Computed values

Measurements on SiC (P63mc) find a density of 3.2 g/cm³ (2H wurtzite, single crystal, X-ray density, X-ray diffraction). Measurements on SiC (F-43m) find a cohesive energy of 6.48 eV per atom (with the zero-point energy taken out). At the r2SCAN+rVV10 level, 2H-SiC [No. 186] shows a density of 3.23 g/cm^3, an energy above the convex hull of competing phases of -319 meV/atom and an E_coh per atom of 6.58 eV atom⁻¹.
According to r²SCAN, TlHg₂Nb₃O₁₀ [No. 156] has a density of 7.83 g/cm^3 and an E_coh per atom of 5.26 eV atom⁻¹.
According to r2SCAN+rVV10, BaLa₂O₂N [No. 164] has a density of 6.89 g/cm^3, an energy above the convex hull of competing phases of -1 meV/atom, an E_coh per atom of 6.11 eV atom⁻¹ and a DOS(EF) of 0.23 per eV per atom.
According to r²SCAN, Ti2PtAuBN [P-3m1] has a density of 11.61 g/cm^3, an energy above the convex hull of competing phases of 91 meV/atom, an E_coh per atom of 5.98 eV atom⁻¹ and a DOS(EF) of 0.43 per eV per atom.
Experiment gives TiO2 (phase not stated) a cohesive energy of 1916 kJ/mol (atomization enthalpy from thermochemical formation enthalpies). Experiment gives TiO2 (tetragonal 4/mmm) a density of 4250 kg/m³, or 4.25 g/cm³ (single crystal). According to r²SCAN, TiO2 [C2/m] has a density of 3.71 g/cm^3, an energy above the convex hull of competing phases of 28 meV/atom and an E_coh per atom of 6.75 eV atom⁻¹.
According to r²SCAN, Li₂GdSiN₃ [No. 12] has a density of 4.55 g/cm^3, an energy above the convex hull of competing phases of 157 meV/atom and an E_coh per atom of 4.89 eV atom⁻¹.
At the r2SCAN+rVV10 level, Li2MgSiTe4 [I-4] shows a density of 3.95 g/cm^3, an energy above the convex hull of competing phases of 17 meV/atom and an E_coh per atom of 3.21 eV atom⁻¹.
At the r2SCAN+rVV10 level, RbAg₂Te₂ [No. 11] shows a density of 6.48 g/cm^3, an energy above the convex hull of competing phases of 27 meV/atom, an E_coh per atom of 2.92 eV atom⁻¹ and a DOS(EF) of 0.15 per eV per atom.
According to r²SCAN, La2FeB10 [Pbam] has a density of 5.37 g/cm^3, an energy above the convex hull of competing phases of -1 meV/atom, an E_coh per atom of 6.31 eV atom⁻¹ and a DOS(EF) of 0.17 per eV per atom.
As measured, MgS (Fm-3m) has a cohesive energy of 739 kJ/mol (heats of formation). As measured, MgS (cubic, Fm-3m) has a density of 2.68 g/cm³ (theoretical density). According to r²SCAN, MgS [No. 62] has a density of 2.02 g/cm^3, an energy above the convex hull of competing phases of 58 meV/atom and an E_coh per atom of 3.95 eV atom⁻¹.
According to r²SCAN, Y3Bi5O12 [I-43m] has a density of 7.53 g/cm^3, an energy above the convex hull of competing phases of -26 meV/atom and an E_coh per atom of 5.17 eV atom⁻¹.
At the r²SCAN level, AgS₃O₁₀ [No. 15] shows a density of 3.01 g/cm^3, an energy above the convex hull of competing phases of 7 meV/atom and an E_coh per atom of 3.95 eV atom⁻¹.